According to DFT (PBEsol), CdO (Fm-3m) (+0.8% biaxial strain in the (001) plane) has a mean atomic volume of 13 Å³ per atom. When unstrained CdO (Fm-3m) is measured, the volume is 12.94 Å³/atom (diffraction).
At the optB88-vdW level, VTiTaGe$_{3}$ (Imm2) (under 15 GPa pressure) shows a mean atomic volume of 16 Å³ per atom.
At the DFT (PBEsol) level, La$_{4}$AsPTe$_{2}$ (Pmm2) (biaxially strained by -2% in the (001) plane) shows a mean atomic volume of 29 Å³ per atom.
At the DFT (PBEsol) level, Mn$_{5}$Sn$_{6}$ (Immm) (remark: not the ground state) shows a mean atomic volume of 18 Å³ per atom.
According to PET-OMat-S (machine-learned potential), KS (P6$_{3}$/mmc) (wurtzite input cell) has a mean atomic volume of 43 Å³ per atom.
At the PET-OMat-S (machine-learned potential) level, TaCu (Pm-3m) shows a mean atomic volume of 15 Å³ per atom.
According to DFT (PBEsol), Fe$_{4}$Co$_{3}$PdB$_{4}$ (Amm2) has a mean atomic volume of 9 Å³ per atom.
According to HSEsol, La$_{2}$InO$_{2}$ (I4/mmm) has a mean atomic volume of 24 Å³ per atom.
According to DFT (PBEsol), Zr$_{2}$PtNi (P2$_{1}$/m) has a mean atomic volume of 18 Å³ per atom.
According to DFT (PBEsol), PdZnC$_{4}$N$_{4}$ (P4$_{2}$/mcm) (under 3 GPa pressure) has a mean atomic volume of 17 Å³ per atom.
At the DFT-LDA level, Mo2RhCo (P4/mmm) shows a mean atomic volume of 13 Å³ per atom.
According to DFT (PBEsol), Cu2ZnGaTe4 (Aem2) has a mean atomic volume of 26 Å³ per atom.
At the DFT (PBEsol) level, LaRuRhPt$_{3}$ (Imma) shows a mean atomic volume of 18 Å³ per atom.
At the HSE06 hybrid DFT level, CaCu6Ge2 (P4/mmm) shows a mean atomic volume of 15 Å³ per atom.
According to SevenNet-0 (machine-learned potential), Pb2ZrTiO6 (P4/mmm) has a mean atomic volume of 14 Å³ per atom.
At the HISS level, Rh$_{2}$Pt$_{7}$ (Fmmm) shows a mean atomic volume of 15 Å³ per atom.